First-principles data

At the PBEsol0 level, zinc-blende GaAs (space group F-43m) (+2% uniaxial strain along [110]) (remark: doubtful: the step to a band edge, which was taken from another method's bands, may not hold here) shows a theoretical band gap of 1.31 eV. As measured, unstrained GaAs (F-43m) has a band gap of 1.43 eV (bulk).
At the HSE06@PBE level, MgPbO2 (space group P4mm) (keeping the MgSnO2 lattice) shows a theoretical band gap of 2.87 eV.
At the GGA-PBE level, SnZn3O4 (space group P4/mmm) shows a theoretical band gap of 0.00 eV.
At the HSE06@PBE level, nitratine (NaNO3) (space group R-3c) (-1.2% biaxial strain in the (0001) plane) shows a theoretical band gap of 5.18 eV.
According to rVV10, TiSnS4 (space group P3m1) has a theoretical band gap of 0.37 eV.
According to HSE06@PBE, wurtzite MgSe (space group P63mc) has a theoretical band gap of 3.56 eV. As measured, MgSe (zinc blende, F-43m) has a band gap of 4.05 eV (300 K).
At the PBE0@PBE level, β-tridymite SiO2 (space group P63/mmc) (-1.2% biaxial strain in the (0001) plane) shows a theoretical band gap of 7.90 eV. Measurements on unstrained SiO2 (amorphous, fused silica) find a band gap of 9.0 eV (298 K).
According to GGA-PBE, PbSi2 (space group C2/m) (on the lattice of SnSi2) has a theoretical band gap of 0.00 eV.
According to HSE, zinc-blende GaP (space group F-43m) (on the lattice of AlP) has a theoretical band gap of 2.28 eV. In the lab, unstrained GaP (F-43m) shows a band gap of 2.27 eV.
According to HSE, SnGe2O6 (space group C222) (keeping the Ti2SnO6 lattice) has a theoretical band gap of 3.34 eV.
At the HSE level, Hg2Mg3S4Se (space group R3m) shows a theoretical band gap of 1.12 eV.
According to r²SCAN, W2MoS9 (space group Cmmm) has a theoretical band gap of 0.00 eV.
According to HSE06@PBE, CsRbCa2I6 (space group P4/mmm) has a theoretical band gap of 4.53 eV.
According to AM05, TiZr2MoB8 (space group Pmmm) has a theoretical band gap of 0.00 eV.
According to GW (G₀W₀@PBEsol), SnSSe (space group P-3m1) (under biaxial strain of -1.6% in the (0001) plane) has a theoretical band gap of 1.22 eV. Experiment gives SnSSe (alloy, P-3m1) a band gap of 1.59 eV (nanostructure, diffuse reflectance).
According to HSE06@PBE, MgGaAlO4 (space group Imma) has a theoretical band gap of 5.69 eV.